When V(In) (q = 0) (site 2 of 2) in GaIn₂Sb₃ (P3m1) (24 atoms per supercell, pure elements as reference) is calculated with LDA, the ΔE_f is 2.1 eV.

We ran PBEsol on an Al₂CuIr(110) slab (P4/mmm) (film 12.6 angstroms in thickness) and found that its WF is 4.8 eV.

We ran LDA on HfCl₄ (hafnium tetrachloride) (P1̄) and found that its computed widest band gap in the vicinity of the Fermi level is 3.838 eV and its computed gap between the highest occupied and lowest unoccupied levels is 3.838 eV.

We ran PBE on Sn7Si (I-42m) and found that its mass density is 6.667 g/cm3, its mean nearest-neighbor separation is 2.893 Å, its unit-cell parameter a is 8.244 Å, its cell length c is 6.297 Å, its Sn–neighbour distance averaged over the 6 closest atoms is 3.095 Å and its Si–neighbour distance averaged over the 6 closest atoms is 2.903 Å.

When Mg2CdCl6 (P-31m) is calculated with SevenNet-0+D3(BJ) (machine-learned potential), the bulk modulus K is 19 GPa.

We ran rigid-ion Morse (force field) on tetragonal SrTiO3 (I4/mcm) (remark: doubtful) and found that its cell volume per atom is 12 Å³/atom. Measurements on it find a volume of 11.84 Å³/atom (diffraction).

We ran PBE on Ge(Si) (site 2 of 3) in ordered Sn₀.₂₅Si₀.₇₅C (P3m1) (on 1 of 12 sublattice sites) (remark: doubtful: it includes the strain energy of another functional's geometry) and found that its substitution energy E_sub is 1.1 eV.

When a 2D sheet of PtSnS₄ (P2/m) (thickness 1 layer) is calculated with HSE06, the electron affinity is 4.6 eV.